When FeCoS2 (space group #166) is calculated with PET-OMat-S (machine-learned potential), the mean atomic volume is 13.8 Å³ per atom.
We ran DFT-PBE on ferroelectric LiTaO3 (space group #161) and found that its mean high-frequency relative permittivity is 5.003, its orientationally averaged refractive index in the long-wavelength limit is 2.237 and its optical anisotropy Δn (ne − no) is 0.030. Experimentally, it has an electronic permittivity of 4.53 (single crystal, along c, 300 K, infrared reflectivity fit), a refractive index of 2.175 (single crystal, at 589 nm) and a size of the birefringence of 0.002 (stoichiometric composition).
When Mn3Ga (space group #223) is calculated with WC (remark: not the ground state; doubtful), the net magnetization is 0.32 μB per atom. When Mn3Ga (tetragonal D0_22, I4/mmm) is measured, the saturation moment per atom is 0.25 μB (approximate value).
When ordered In0.5Al0.5Sb (space group #160) is calculated with RPBE, the mean atomic volume is 34.2 Å³ per atom.
When ordered Mg0.25Zn0.75O (space group #156) is calculated with PW91, the calculated minimum vertical band gap is 1.241 eV. In the lab, Mg0.25Zn0.75O (alloy, wurtzite, P63mc) shows a band gap of 3.8 eV (film, 300 K, optical absorption).
We ran MACE-MPA-0 (machine-learned potential) on ScGaO3 (space group #155) and found that its Hill-averaged shear modulus GH is 76.41 GPa, its E_VRH is 200.4 GPa, its C11 is 304.9 GPa, its C12 is 140.8 GPa, its C13 is 112.0 GPa and its C33 is 264.6 GPa.
When hexagonal FeNiGe (biaxially strained by +2.4% in the (11-20) plane) is calculated with LDA (VWN), the net magnetization is 0.75 μB per atom.
We ran DFT-PBEsol on Fe3Co3Zn2C2 (space group P4mm) and found that its mean atomic volume is 10.2 Å³ per atom.